tetragonal Ca4In2O [I41/amd], Pb dopant on a Ca site (13-fold site), 1 in 16 | optB88-vdW | density of electronic states g(E) within roughly 0.4 eV on either side of the Fermi level 0.372 states/eV per atom
Ti4Mo4C3N5 [P3m1] | DFT (PBEsol) | density of electronic states g(E) within roughly 0.4 eV on either side of the Fermi level 0.498 states/eV per atom
β-ZrSi [Cmcm] | HSEsol | density of electronic states g(E) within roughly 0.4 eV on either side of the Fermi level 0.255 states/eV per atom
trirutile WV2O6 | r2SCAN meta-GGA | density of electronic states g(E) within roughly 0.4 eV on either side of the Fermi level 0.360 states/eV per atom | spin polarization around the Fermi energy 92.54 % | highest spin moment of any atom 1.688 μ_B; vs lab value: ordered moment 0.9 μB (for V, neutron powder diffraction)
orthorhombic IrCo6Ni5 [Cmmm] | DFT (PBEsol) | density of electronic states g(E) within roughly 0.4 eV on either side of the Fermi level 1.235 states/eV per atom | spin polarization around the Fermi energy -48.96 % | highest spin moment of any atom 1.691 μ_B
orthorhombic VWMo2Si8 [Cmm2] | HSE06 hybrid DFT | density of electronic states g(E) within roughly 0.4 eV on either side of the Fermi level 0.219 states/eV per atom
orthorhombic Hf2TiCu3Ga3 [Amm2] | DFT (PBEsol) | density of electronic states g(E) within roughly 0.4 eV on either side of the Fermi level 0.451 states/eV per atom | mixing enthalpy with respect to P-62m HfCuGa and P-62m TiCuGa 3.910 meV/atom
tetragonal RhNiZn2 [P4/mmm] | DFT (PBEsol) | density of electronic states g(E) within roughly 0.4 eV on either side of the Fermi level 0.434 states/eV per atom
hexagonal Ti3Rh2In3 [P-62m], Ta dopant on a Ti site, 1 in 9 | HSE06 hybrid DFT | density of electronic states g(E) within roughly 0.4 eV on either side of the Fermi level 0.376 states/eV per atom
orthorhombic NbPtB [Cmcm], C dopant on a B site, 1 in 10 | DFT (PBEsol) | density of electronic states g(E) within roughly 0.4 eV on either side of the Fermi level 0.403 states/eV per atom
tetragonal ordered Hf0.8Ti0.2C [I4/m], Ta dopant on a Ti site, 1 in 4 | optPBE-vdW | density of electronic states g(E) within roughly 0.4 eV on either side of the Fermi level 0.148 states/eV per atom
rhombohedral Cu2AgSn3Sb3 [R3] | r2SCAN+rVV10 | density of electronic states g(E) within roughly 0.4 eV on either side of the Fermi level 0.417 states/eV per atom | mixing enthalpy with respect to P3m1 CuSnSb and P3m1 AgSnSb 12.98 meV/atom
Ba2AlTe4 [P21/m], neutral Te vacancy (site 3 of 3), 28-atom cell | DFT (PBEsol) (remark: doubtful: the cells may differ in a second way, such as a distortion that only some of them made, so their differences needn't come from the stated change) | density of electronic states g(E) within roughly 0.4 eV on either side of the Fermi level 0.020 states/eV per atom
tetragonal TiTaRu4Al2 [P4/mmm], neutral Ti vacancy defect, 32-atom cell | DFT (PBEsol) | density of electronic states g(E) within roughly 0.4 eV on either side of the Fermi level 0.665 states/eV per atom
tetragonal Mg2TiRh4In [P4/mmm], neutral In vacancy defect, 32-atom cell | r2SCAN meta-GGA | density of electronic states g(E) within roughly 0.4 eV on either side of the Fermi level 0.382 states/eV per atom
Y7Rh3 [P63mc] | r2SCAN meta-GGA | density of electronic states g(E) within roughly 0.4 eV on either side of the Fermi level 1.021 states/eV per atom
tetragonal ZrIrGa5 [P4/mmm], vanadium dopant on a Zr site, 1 in 4 | HSE06 hybrid DFT | density of electronic states g(E) within roughly 0.4 eV on either side of the Fermi level 0.298 states/eV per atom | spin polarization around the Fermi energy 2.51 % | total magnetic moment per cell 2.731 μ_B | highest spin moment of any atom 2.536 μ_B
orthorhombic LaZn2In [Pmma] | r2SCAN+SOC | density of electronic states g(E) within roughly 0.4 eV on either side of the Fermi level 0.416 states/eV per atom
Sn3Ge4 [R-3m], Al substituting for Ge (site 2 of 4), 1 in 24 | DFT-LDA | density of electronic states g(E) within roughly 0.4 eV on either side of the Fermi level 0.120 states/eV per atom
orthorhombic TaPt2Pd [Pmmn] | DFT (PBEsol) | density of electronic states g(E) within roughly 0.4 eV on either side of the Fermi level 0.468 states/eV per atom
triclinic Ba3Cu4Sb4 [P-1], Ni dopant on a Cu site (3-fold site), 1 in 12 | HSE06 hybrid DFT | density of electronic states g(E) within roughly 0.4 eV on either side of the Fermi level 0.143 states/eV per atom
ZrCoSi2 [Immm], V substituting for Zr (14-fold site), 1 in 8 | r2SCAN meta-GGA | density of electronic states g(E) within roughly 0.4 eV on either side of the Fermi level 0.367 states/eV per atom | spin polarization around the Fermi energy 7.17 % | total magnetic moment per cell 1.95 μ_B | highest spin moment of any atom 2.169 μ_B
cubic V6MoAl [Pm-3], neutral Mo vacancy defect, 32-atom cell | DFT-LDA | density of electronic states g(E) within roughly 0.4 eV on either side of the Fermi level 1.220 states/eV per atom
YAu6Al [C2/m], neutral Y vacancy, 32-atom cell | DFT (PBEsol) | density of electronic states g(E) within roughly 0.4 eV on either side of the Fermi level 0.316 states/eV per atom